Calculated properties

Y6Hf12Ga4N9 [C2/m, no. 12]; r²SCAN; average volume per atom: 16.3 Å3/atom
delafossite CuAlO2 [R-3m, no. 166]; r²SCAN; average volume per atom: 9.9 Å3/atom; vs observed: volume 10.04 Å³/atom (diffraction)
TlSr2La4Hf10Se6S20 [C2/m, no. 12]; r²SCAN; heat of formation: -1.96 eV atom⁻¹
scheelite-type HfSiO4 [I41/a, no. 88]; PBE0; heat of formation: -3.24 eV atom⁻¹; vs observed: HfSiO4 (hafnon (zircon structure), I41/amd): formation enthalpy -2050.6 kJ/mol, or -3.5422 eV/atom (298 K, drop solution calorimetry)